{"formula": "In4CuAg", "sg": "No. 66", "case": "Li_{Cu}, 1-in-6 replacement", "xc": "PET-OMat-S (machine-learned potential)", "ΔE_sub [eV]": -0.70}
{"formula": "Pd5LaCaP2", "sg": "No. 123", "case": "Sr_{Ca}, 1-in-4 replacement", "xc": "r2SCAN meta-GGA", "DOS near EF (about ±0.4 eV) [states/eV per atom]": 0.239}
{"formula": "Cu2SiSe3", "sg": "Imm2", "case": "(100) surface, 11.7 Å film", "xc": "HSE06 hybrid DFT", "electron affinity χ [eV]": 4.69}
{"formula": "vanadium diselenide", "sg": "No. 194", "case": "Sb_{Se} (site 1 of 2), dopant: Sb, 12.5%", "xc": "PBEsol+DMFT", "maximum dynamically screened moment of a d shell in the paramagnetic state [Bohr magnetons]": 0.770, "largest instantaneous d-electron local moment [Bohr magnetons]": 2.035}
{"formula": "polar orthorhombic zirconia", "case": "Y_{Zr}, 1-in-8 replacement", "xc": "DFT (PBEsol)", "total magnetic moment per cell [Bohr magnetons]": 0.984, "max. atomic spin moment ms [Bohr magnetons]": 0.152}
{"formula": "TiSi3C4", "sg": "Cm", "case": "(010) surface, 4.7 Å film", "xc": "HSEsol", "electron affinity χ [eV]": 4.36}
{"formula": "Sb4As2Se2S", "sg": "No. 12", "xc": "DFT (PBEsol)", "computed E_gap [eV]": 0.00}
{"formula": "RbSr2TaO5", "sg": "Immm", "xc": "HSE12s", "computed E_gap [eV]": 5.20}
{"formula": "Sr2VN3", "sg": "C2/c", "case": "(001) surface, 18.3 Å film", "xc": "DFT (PBEsol)", "electron affinity χ [eV]": 2.43}
{"formula": "Ag2Au4La", "sg": "No. 139", "xc": "DFT (PBEsol)", "DOS near EF (about ±0.4 eV) [states/eV per atom]": 0.488}
{"formula": "Sc2AuGa3", "sg": "P3m1", "xc": "HSE06 hybrid DFT", "computed E_gap [eV]": 0.00}
{"formula": "ordered Ga0.8Al0.2As0.2Sb0.8", "sg": "No. 160", "case": "Pb_{Al}, 1-in-4 replacement", "xc": "r2SCAN meta-GGA", "DOS near EF (about ±0.4 eV) [states/eV per atom]": 0.097}
{"formula": "AlGa3BAs5", "sg": "No. 44", "case": "(100) facet, 3.8 Å slab", "xc": "DFT (PBEsol)", "electron affinity χ [eV]": 3.90}
{"formula": "Li3Cu2Au4", "sg": "No. 12", "xc": "PET-OMAD-S (machine-learned potential)", "B0 [GPa]": 98}
{"formula": "NiSiO3", "sg": "C2/c", "case": "neutral O vacancy (site 1 of 3), 40-atom cell", "xc": "r²SCAN+rVV10", "total magnetic moment per cell [Bohr magnetons]": 16, "max. atomic spin moment ms [Bohr magnetons]": 1.718}
{"formula": "CsCeS2", "sg": "R-3m", "measured": "a = 4.262, c = 24.025 Å", "xc": "DFT (PBEsol)", "unit-cell parameter a [Å]": 4.180, "c-axis length [Å]": 23.81, "density ρ [g/cm³]": 4.662, "average nearest-neighbor distance [Å]": 2.990, "shortest interatomic distance [Å]": 2.831}
{"formula": "AlCuF6", "sg": "No. 148", "case": "(11-20) facet, 9.7 Å slab", "xc": "r2SCAN meta-GGA", "average nearest-neighbor distance [Å]": 1.778, "film thickness measured between the outermost atomic centers [Å]": 10.22, "shortest interatomic distance [Å]": 1.657}
{"formula": "Y3Te2Se", "sg": "No. 139", "case": "(110) facet, 5.9 Å slab", "xc": "r2SCAN meta-GGA", "E_vac − EF [eV]": 3.16}
{"formula": "AuCo4Ti", "sg": "No. 216", "xc": "DFT (PBEsol)", "remark": "doubtful", "DOS near EF (about ±0.4 eV) [states/eV per atom]": 1.228, "degree of spin polarisation around EF [%]": -62.02, "max. atomic spin moment ms [Bohr magnetons]": 1.433}
{"formula": "LiCl", "sg": "F-43m", "case": "neutral Cl vacancy, 54-atom cell, Cl-rich", "xc": "DFT-LDA", "remark": "doubtful: it includes the strain energy of another functional's geometry", "energy of formation [eV]": 5.01}
{"formula": "Y5CS5", "sg": "No. 12", "xc": "HSE06 hybrid DFT", "DOS near EF (about ±0.4 eV) [states/eV per atom]": 0.180}
{"formula": "VTe2H", "sg": "R3m", "case": "neutral V vacancy, 28-atom cell", "xc": "PBEsol+DMFT", "maximum dynamically screened moment of a d shell in the paramagnetic state [Bohr magnetons]": 0.234, "largest instantaneous d-electron local moment [Bohr magnetons]": 1.863}
{"formula": "ZnCdMgTe3", "sg": "No. 44", "case": "(100) facet, 8.9 Å slab", "xc": "v2-sregTM", "ionization potential [eV]": 5.57}
{"formula": "ordered Rb0.5Na0.5HgBr3", "sg": "No. 148", "case": "(11-20) facet, 3.6 Å slab", "xc": "DFT (PBEsol)", "remark": "doubtful: the cells may differ in a second way, such as a distortion that only some of them made, so their differences needn't come from the stated change", "electron affinity χ [eV]": 3.53}
{"formula": "VInCsCl6", "sg": "No. 149", "case": "(11-20) facet, 9.8 Å slab", "xc": "r2SCAN meta-GGA", "remark": "not the ground state; doubtful: the cell's symmetry or starting geometry may have kept it from a lower structure", "E_vac − EF [eV]": 4.92}
{"formula": "BiAgSr", "sg": "No. 216", "case": "(110) facet, 12.5 Å slab", "xc": "HSE06 hybrid DFT", "ionization potential [eV]": 3.75}
{"formula": "MgCdHg3Te5", "sg": "Imm2", "case": "(010) surface, 4.6 Å film", "xc": "DFT (PBEsol)", "electron affinity χ [eV]": 3.77}
{"formula": "ordered ScP0.5Sb0.5", "sg": "No. 12", "xc": "HSEsol+SOC", "computed E_gap [eV]": 0.00}
{"formula": "Al7Co2Fe2", "sg": "No. 12", "case": "(010) facet, 7.4 Å slab", "xc": "DFT (PBEsol)", "specific surface energy [J/m²]": 2.21}
{"formula": "NpSe", "sg": "Fm-3m", "case": "(110) surface, 12.1 Å film", "xc": "DFT (PBEsol)", "DOS near EF (about ±0.2 eV) [states/eV per atom]": 3.811, "degree of spin polarisation around EF [%]": 86.72, "max. atomic spin moment ms [Bohr magnetons]": 3.827}
{"formula": "RhNaS2", "sg": "No. 164", "case": "(11-20) facet, 5.4 Å slab", "xc": "DFT (PBEsol)", "E_vac − EF [eV]": 4.50}
{"formula": "Ga2Pt2FeMnTi2", "sg": "No. 115", "xc": "PBEsol+DMFT", "maximum dynamically screened moment of a d shell in the paramagnetic state [Bohr magnetons]": 2.480, "largest instantaneous d-electron local moment [Bohr magnetons]": 2.946}